Calculated properties

At the G0W0 and the Bethe-Salpeter equation, for the lowest exciton, which may be dark or indirect level, the silver molybdenum oxide Ag2MoO4 (space group No. 227) (based on the r2SCAN crystal structure) shows a computed Eg,opt of 3.38 eV. Experiment gives it an optical gap of 3.38 eV (the highest of five samples, the lowest being 3.30 eV, at an unstated temperature, by diffuse reflectance, on a powder).
According to r2SCAN+rVV10 with independent particles and G0W0's gap, where absorption reaches 1 per μm, marshite (CuI) (r2SCAN+rVV10 optimized structure) has a computed Eg,opt of 2.99 eV. As measured, it has a band gap of 2.95 eV (sphalerite, 298 K, direct).